Q: What does r²SCAN give for Ta5Nb2 (I4/mmm)?
A: The mean density of states in a window of roughly ±0.2 eV centred on EF is 1.323 states/eV per atom.

Q: What does MACE-MPA-0 (machine-learned potential) give for RbAuS2O8 (P-1)?
A: The V/N is 16.5 Å³ per atom.
When it is measured, the volume is 14.54 Å³/atom (diffraction).

Task: estimate the AM05 result for CaZn2O3 (P3m1) (remark: doubtful).
Answer: directional harmonic mean hole mass ⟨1/mh*⟩⁻¹ 1.166 mₑ

Q: What does r²SCAN give for TiNiCu2 (P21/m) (-0.5% (001) biaxial strain)?
A: The mean density of states in a window of roughly ±0.2 eV centred on EF is 0.601 states/eV per atom, the energy relative to the unstrained structure is 0.572 meV atom⁻¹ and the ⟨σ∥⟩ (tension positive) is -1.445 GPa.

Q: What does r²SCAN give for La2Pd2ZnCd (P-3m1)?
A: The V/N is 23.6 Å³ per atom.

Q: What does GGA-PBEsol give for Pb4HgS5 (R-3m) (remark: doubtful)?
A: The electron effective mass is 0.17 mₑ.

Q: What does SevenNet-l3i5 (machine-learned potential) give for InAl2GaSb3As (Pm)?
A: The E_f is -0.17 eV/atom.

Q: What does r²SCAN give for Nb5MoSn2 (P-4m2) ((001) in-plane biaxial strain of -3%, no out-of-plane cell relaxation)?
A: The nearest-neighbor distance averaged over all atoms is 2.623 Å, the minimum first-shell coordination distance d_min of Nb is 2.496 Å and the maximum first-shell bond length around niobium is 3.231 Å.

Task: estimate the r2SCANh result for scheelite ErAsO4.
Answer: computed electronic band gap 5.08 eV

Q: What does TPSS give for GaAl3P3Sb (R3m)?
A: The electron effective mass is 0.22 mₑ.

Q: What does r2SCAN+rVV10 give for SrAu3Ni2 (P6/mmm)?
A: The net magnetization is 0.08 μ_B/atom.

Task: estimate the LDA result for BaF2 (P63/mmc) (at 4 GPa).
Answer: electron effective mass 0.52 mₑ